Relaxed structures from a DFT study of Te on Se's site in Sb2Se3 (Pnma)

They can include metastable forms and reference structures, such as a clean host or a free molecule. Learned potentials proposed many of the starting structures, and made any amorphous part.

A periodic cell (Sb48Se71Te, charge +2), relaxed in r2SCAN+rVV10:
120
Lattice="0 11.9659 11.609 0 11.9659 -11.609 -12.0115 0 11.609" pbc="T T T"
Sb -0.019 12.975 -10.109
Se -0.648 10.965 -7.305
Se -0.645 14.959 -7.301
Sb -1.768 8.982 -5.405
Sb -1.753 12.97 -5.407
Sb -6.355 10.958 -3.86
Se -2.512 6.976 -3.571
Se -2.533 10.956 -3.593
Se -2.533 14.968 -3.592
Se -8.503 10.98 -2.264
Sb -0.282 3.087 -2.174
Sb -0.348 6.983 -1.991
Sb -0.353 10.957 -2.049
Sb -0.35 14.96 -2.048
Sb -0.347 18.941 -1.991
Se -5.329 8.984 -1.522
Se -5.304 12.943 -1.481
Se -5.341 16.902 -1.535
Se -1.474 4.967 -0.659
Se -1.498 12.963 -0.687
Se -1.478 20.973 -0.66
Se -1.524 8.976 -0.641
Se -1.524 16.952 -0.643
Sb -7.706 8.963 -0.474
Sb -7.701 12.938 -0.432
Sb -4.216 10.97 0.366
Sb -4.213 14.922 0.369
Sb -4.186 7.019 0.468
Sb -4.194 18.867 0.457
Se -10.402 11.06 0.76
Se -6.62 6.919 1.385
Se -6.567 10.953 1.494
Se -6.571 14.94 1.482
Se -3.292 12.951 2.135
Se -3.456 4.956 2.208
Se -3.44 8.908 2.215
Se -3.442 16.988 2.209
Se -3.469 20.935 2.202
Se -9.47 8.966 3.558
Se -9.468 16.968 3.57
Sb -5.449 12.958 3.711
Sb -5.623 4.968 3.777
Sb -5.607 8.966 3.823
Sb -5.604 16.948 3.836
Sb -5.629 20.942 3.786
Se -9.116 12.97 3.917
Se -0.633 7.003 4.292
Se -0.625 10.972 4.272
Se -0.62 14.967 4.266
Se -0.634 18.93 4.278
Se -4.459 2.949 5.113
Se -4.354 10.903 5.106
Se -4.35 15.01 5.102
Se -4.457 22.947 5.115
Se -4.439 6.934 5.152
Se -4.438 18.977 5.157
Sb -10.242 6.974 5.27
Sb -10.241 18.969 5.286
Sb -10.339 10.879 5.46
Sb -10.333 15.045 5.458
Te -7.62 12.954 6.062
Sb -1.698 12.973 6.132
Sb -1.762 4.991 6.211
Sb -1.736 8.969 6.227
Sb -1.728 16.973 6.223
Se -7.542 0.967 6.368
Se -7.539 4.889 6.368
Se -7.488 8.843 6.399
Se -7.478 17.044 6.405
Se -7.541 20.98 6.371
Se -11.367 4.962 7.316
Se -11.396 8.935 7.279
Se -11.389 12.962 7.299
Se -11.395 16.998 7.29
Sb -6.355 2.942 7.743
Sb -6.325 6.843 7.743
Sb -6.321 19.036 7.748
Sb -6.401 10.73 7.908
Sb -6.386 15.158 7.923
Se -2.516 6.992 8.038
Se -2.493 11.01 8.021
Se -2.493 14.939 8.022
Se -8.505 2.93 9.341
Se -8.523 6.88 9.298
Se -8.605 10.957 9.302
Se -8.591 14.944 9.311
Se -8.514 18.999 9.313
Sb -0.281 10.877 9.446
Se -5.435 9.001 9.892
Se -5.427 16.89 9.908
Se -5.381 12.951 10.068
Se -1.517 12.973 10.868
Sb -7.719 4.939 11.127
Sb -7.792 8.892 11.09
Sb -7.784 16.975 11.107
Sb -7.741 12.929 11.177
Sb -4.27 10.977 12.005
Sb -4.27 14.912 12.01
Se -10.453 6.961 12.216
Se -10.454 10.963 12.191
Se -10.449 14.969 12.186
Se -10.451 18.974 12.21
Se -10.391 2.909 12.371
Se -6.632 7.006 12.977
Se -6.67 10.924 13.01
Se -6.667 14.952 13.022
Sb -11.644 8.975 13.531
Sb -11.647 12.974 13.524
Sb -11.642 16.968 13.524
Sb -11.635 4.974 13.603
Sb -11.646 20.968 13.6
Se -3.53 12.941 13.795
Se -9.465 8.98 15.11
Se -9.463 12.965 15.103
Se -9.462 16.953 15.102
Sb -5.718 12.953 15.429
Sb -10.242 10.988 16.902
Sb -10.238 14.957 16.899
Se -11.356 12.972 18.849
Se -11.376 9.01 18.928

A periodic cell (Sb24Se35Te, charge +2), relaxed in HSE06:
60
Lattice="0 0 -11.609 0 -11.9659 0 -12.0115 0 0" pbc="T T T"
Sb -4.255 -8.898 -11.188
Sb -4.245 -0.928 -11.218
Sb -4.167 -4.876 -11.15
Se -10.469 -8.977 -11
Se -10.461 -5.027 -11.015
Se -10.424 -1.025 -11.048
Se -6.647 -4.854 -10.24
Se -6.585 -0.979 -10.118
Se -6.6 -8.945 -10.04
Sb -11.576 -11 -9.695
Sb -11.642 -6.992 -9.652
Sb -11.591 -3.002 -9.696
Se -3.489 -10.942 -9.366
Se -3.581 -6.889 -9.353
Se -3.47 -2.951 -9.369
Sb -5.741 -10.805 -8.132
Se -9.517 -2.995 -8.058
Se -9.494 -10.979 -8.034
Se -9.536 -6.981 -8.037
Sb -5.653 -3.003 -7.871
Sb -5.683 -6.928 -7.7
Se -0.718 -0.982 -7.362
Se -0.666 -8.967 -7.348
Se -0.641 -4.956 -7.322
Se -4.638 -8.964 -6.471
Se -4.529 -0.989 -6.521
Se -4.481 -4.939 -6.42
Sb -10.348 -8.959 -6.277
Sb -10.314 -5.005 -6.264
Sb -10.383 -1.027 -6.328
Sb -1.776 -10.913 -5.455
Sb -1.759 -6.919 -5.427
Sb -1.736 -2.967 -5.408
Se -7.52 -7.025 -5.08
Se -7.52 -3.103 -5.14
Te -7.874 -11.309 -4.609
Se -11.471 -10.953 -4.363
Se -11.414 -6.97 -4.384
Se -11.413 -2.979 -4.332
Sb -5.876 -1.294 -4.238
Sb -6.296 -5.054 -3.871
Sb -6.296 -8.881 -3.554
Se -2.555 -8.93 -3.64
Se -2.512 -4.97 -3.614
Se -2.518 -0.958 -3.637
Se -8.691 -0.524 -2.479
Se -8.54 -8.88 -2.173
Se -8.452 -4.979 -2.227
Sb -0.463 -8.93 -2.03
Sb -0.406 -4.951 -2.031
Sb -0.407 -0.945 -2.047
Se -5.389 -7.003 -1.474
Se -5.256 -2.966 -1.49
Se -5.372 -10.916 -1.439
Se -1.555 -10.921 -0.651
Se -1.53 -2.957 -0.664
Se -1.564 -6.928 -0.645
Sb -7.802 -6.894 -0.485
Sb -7.764 -10.893 -0.45
Sb -7.566 -3.076 -0.407

A periodic cell (Sb24Se35Te), relaxed in HSE06:
60
Lattice="0 0 -11.609 0 -11.9659 0 -12.0115 0 0" pbc="T T T"
Sb -4.257 -8.962 -11.167
Sb -4.26 -0.978 -11.166
Sb -4.257 -4.968 -11.138
Se -10.506 -9.014 -10.975
Se -10.495 -5.021 -10.973
Se -10.509 -1.032 -10.974
Se -6.608 -8.984 -10.111
Se -6.603 -4.987 -10.076
Se -6.612 -0.989 -10.111
Sb -11.689 -11.003 -9.639
Sb -11.646 -7.013 -9.625
Sb -11.652 -3.028 -9.628
Se -3.431 -10.96 -9.407
Se -3.465 -6.974 -9.379
Se -3.467 -2.978 -9.374
Se -9.574 -10.985 -8.063
Se -9.529 -6.998 -8.042
Se -9.533 -3.007 -8.045
Sb -5.568 -10.936 -7.807
Sb -5.587 -6.953 -7.791
Sb -5.589 -2.96 -7.788
Se -0.671 -8.972 -7.3
Se -0.639 -4.985 -7.287
Se -0.675 -0.996 -7.304
Se -4.443 -8.939 -6.442
Se -4.461 -4.955 -6.433
Se -4.45 -0.968 -6.437
Sb -10.322 -9.004 -6.268
Sb -10.292 -5.014 -6.258
Sb -10.326 -1.028 -6.277
Sb -1.751 -10.947 -5.385
Sb -1.74 -6.959 -5.378
Sb -1.742 -2.974 -5.377
Te -7.628 -11.002 -5.239
Se -7.535 -6.995 -5.157
Se -7.537 -3.043 -5.155
Se -11.398 -10.971 -4.366
Se -11.388 -6.98 -4.351
Se -11.39 -2.996 -4.354
Sb -6.415 -5.017 -3.797
Sb -6.369 -8.92 -3.745
Sb -6.371 -1.115 -3.743
Se -2.494 -8.956 -3.593
Se -2.493 -4.97 -3.587
Se -2.495 -0.985 -3.593
Se -8.501 -8.957 -2.182
Se -8.522 -4.998 -2.191
Se -8.504 -1.036 -2.182
Sb -0.369 -8.941 -2.021
Sb -0.375 -4.953 -2.009
Sb -0.373 -0.966 -2.018
Se -5.372 -10.973 -1.481
Se -5.383 -6.97 -1.451
Se -5.385 -3.008 -1.451
Se -1.529 -10.932 -0.681
Se -1.524 -6.947 -0.665
Se -1.527 -2.952 -0.663
Sb -7.713 -10.994 -0.408
Sb -7.73 -6.996 -0.394
Sb -7.731 -3.028 -0.394

A periodic cell (Sb24Se35Te, charge +2), relaxed in DD-RSH-CAM:
60
Lattice="0 0 -11.609 0 -11.9659 0 -12.0115 0 0" pbc="T T T"
Sb -4.248 -8.895 -11.19
Sb -4.17 -4.885 -11.159
Sb -4.23 -0.936 -11.211
Se -10.414 -1.028 -11.066
Se -10.472 -8.975 -11.007
Se -10.464 -5.033 -11.024
Se -6.653 -4.847 -10.235
Se -6.583 -0.979 -10.111
Se -6.605 -8.942 -10.049
Sb -11.585 -11.003 -9.707
Sb -11.662 -6.992 -9.651
Sb -11.597 -3.002 -9.702
Se -3.481 -10.942 -9.362
Se -3.585 -6.888 -9.35
Se -3.46 -2.956 -9.363
Sb -5.739 -10.834 -8.114
Se -9.508 -2.996 -8.064
Se -9.493 -10.979 -8.036
Se -9.532 -6.98 -8.044
Sb -5.656 -2.99 -7.869
Sb -5.694 -6.938 -7.692
Se -0.675 -8.97 -7.355
Se -0.727 -0.978 -7.369
Se -0.647 -4.949 -7.324
Se -4.64 -8.97 -6.45
Se -4.537 -0.973 -6.498
Se -4.484 -4.94 -6.411
Sb -10.347 -8.956 -6.284
Sb -10.308 -5.005 -6.271
Sb -10.383 -1.028 -6.331
Sb -1.783 -10.914 -5.451
Sb -1.764 -6.919 -5.424
Sb -1.744 -2.962 -5.405
Se -7.532 -7.026 -5.094
Se -7.51 -3.1 -5.145
Te -7.903 -11.3 -4.613
Se -11.46 -10.953 -4.361
Se -11.41 -6.97 -4.379
Se -11.41 -2.981 -4.327
Sb -5.885 -1.287 -4.197
Sb -6.286 -5.06 -3.882
Sb -6.298 -8.895 -3.57
Se -2.56 -8.93 -3.635
Se -2.512 -4.967 -3.609
Se -2.528 -0.957 -3.627
Se -8.675 -0.537 -2.482
Se -8.546 -8.878 -2.177
Se -8.456 -4.981 -2.237
Sb -0.452 -8.931 -2.029
Sb -0.39 -4.948 -2.031
Sb -0.393 -0.947 -2.047
Se -5.383 -6.995 -1.471
Se -5.24 -2.962 -1.51
Se -5.373 -10.913 -1.444
Se -1.524 -2.953 -0.657
Se -1.55 -10.923 -0.64
Se -1.559 -6.924 -0.638
Sb -7.8 -6.893 -0.474
Sb -7.769 -10.885 -0.444
Sb -7.565 -3.071 -0.436

A periodic cell (Sb24Se35Te), relaxed in DD-RSH-CAM:
60
Lattice="0 0 -11.609 0 -11.9659 0 -12.0115 0 0" pbc="T T T"
Sb -4.25 -8.963 -11.169
Sb -4.253 -0.979 -11.168
Sb -4.25 -4.969 -11.14
Se -10.504 -9.016 -10.983
Se -10.493 -5.023 -10.982
Se -10.506 -1.033 -10.982
Se -6.608 -8.984 -10.101
Se -6.603 -4.987 -10.066
Se -6.612 -0.989 -10.101
Sb -11.701 -11.005 -9.65
Sb -11.657 -7.014 -9.636
Sb -11.663 -3.029 -9.638
Se -3.424 -10.961 -9.4
Se -3.461 -6.975 -9.37
Se -3.463 -2.979 -9.366
Se -9.579 -10.985 -8.07
Se -9.536 -3.008 -8.051
Se -9.532 -6.998 -8.049
Sb -5.575 -10.936 -7.8
Sb -5.595 -6.952 -7.782
Sb -5.598 -2.96 -7.779
Se -0.671 -8.972 -7.312
Se -0.638 -4.985 -7.298
Se -0.676 -0.996 -7.316
Se -4.441 -8.937 -6.433
Se -4.458 -4.954 -6.424
Se -4.448 -0.967 -6.428
Sb -10.318 -9.003 -6.264
Sb -10.287 -5.013 -6.253
Sb -10.322 -1.029 -6.273
Sb -1.756 -10.947 -5.39
Sb -1.745 -6.96 -5.383
Sb -1.747 -2.975 -5.382
Te -7.637 -11.003 -5.247
Se -7.538 -6.998 -5.167
Se -7.54 -3.043 -5.165
Se -11.399 -10.971 -4.356
Se -11.389 -6.98 -4.34
Se -11.391 -2.996 -4.343
Sb -6.358 -8.92 -3.751
Sb -6.407 -5.018 -3.807
Sb -6.36 -1.117 -3.749
Se -2.491 -8.956 -3.587
Se -2.489 -4.97 -3.581
Se -2.491 -0.985 -3.587
Se -8.504 -8.958 -2.191
Se -8.525 -4.997 -2.199
Se -8.506 -1.034 -2.191
Sb -0.357 -8.939 -2.01
Sb -0.364 -4.952 -1.999
Sb -0.361 -0.965 -2.008
Se -5.372 -10.973 -1.491
Se -5.383 -6.969 -1.46
Se -5.385 -3.009 -1.461
Se -1.532 -10.931 -0.674
Se -1.527 -6.945 -0.657
Se -1.53 -2.95 -0.655
Sb -7.72 -10.993 -0.406
Sb -7.736 -6.995 -0.391
Sb -7.738 -3.026 -0.391
